Simulation summary

crystal & symmetry & theory & volume [Å³/atom] & expt. \\
\hline
Cu2ZrSI4 & I4/m, No. 87 & r2SCAN+rVV10 & 29.2 & - \\
ScTi3N4 & I4/mmm, No. 139 & DFT (r2SCAN) & 9.9 & - \\
cubic CaAuBi & - & DFT (r2SCAN) & 27.4 & volume = 26.80 Å³/atom (diffraction) \\
LiLuSn2Se4 & Cmmm, No. 65 & r2SCAN+rVV10 & 24.9 & - \\